[GW (G0W0@PBE)] Ga2N3Y in P3m1: calculated E_g = 2.1 eV
[DFT (PBE)] cubic sodium sulfide: average volume per atom = 24 Å³ per atom [observed: volume = 23.39 Å³/atom (diffraction)]
[DFT (PBEsol)] F3Mg3N in Pm-3m: average volume per atom = 11 Å³ per atom [observed: volume = 10.71 Å³/atom (diffraction)]
[DFT-LDA] zinc-blende ZnO, under uniaxial strain of +1.2% in the [110] direction: calculated E_g = 0.6 eV [observed: unstrained ZnO (zinc blende, F-43m): band gap = 3.27 eV]
[GW (G0W0@PBE)] wurtzite SiGe in P63mc: calculated E_g^dir = 0.918 eV
[DFT (PBEsol)] Hg4STe3 in P-43m: volumetric mass density = 7.847 g/cc, mean nearest-neighbor separation = 2.680 Å, a-axis lattice constant = 6.363 Å, mean bond length at the Te site for 4-fold coordination = 2.810 Å, mean bond length at the S site for 4-fold coordination = 2.602 Å
[DFT (PBEsol)] hafnium silicon selenide in P4/nmm: a-axis lattice constant = 3.572 Å, lattice parameter c = 8.271 Å, volumetric mass density = 8.985 g/cc, mean nearest-neighbor separation = 2.659 Å [observed: a = 3.63, c = 8.32 Å, density = 8.65 g/cm³ (tetragonal, X-ray density)]
[DFT-LDA] zinc-blende boron arsenide, biaxially strained by +2.4% in the (110) plane: average volume per atom = 14 Å³ per atom [observed: unstrained BAs (F-43m): volume = 13.63 Å³/atom (diffraction)]
[DFT (r2SCAN)] B19 IrW in Pmma, +1.5% (001) biaxial strain, out-of-plane dimension fixed: electronic density of states near the Fermi level (within about 0.2 eV) = 0.599 states/eV per atom, average Fermi velocity = 5.900 10⁵ m/s, orientationally averaged unscreened plasma frequency = 6.471 eV, (ρλ)_avg over directions = 7.796 10⁻¹⁶ Ω m², strain-induced change in total energy = 17.67 meV/atom, mean in-plane stress (negative in compression) = 12.27 GPa
[r2SCAN+D4] AgLi3 in Pm-3m: electronic density of states near the Fermi level (within about 0.4 eV) = 0.365 states/eV per atom
[optB88-vdW] As2Ga2InSb in I-4m2 (remark: without LO-TO splitting): highest-frequency Γ mode without LO–TO splitting = 234 cm-1
[DFT (r2SCAN)] CsCl-type TlY in Pm-3m: calculated E_g = 0.0 eV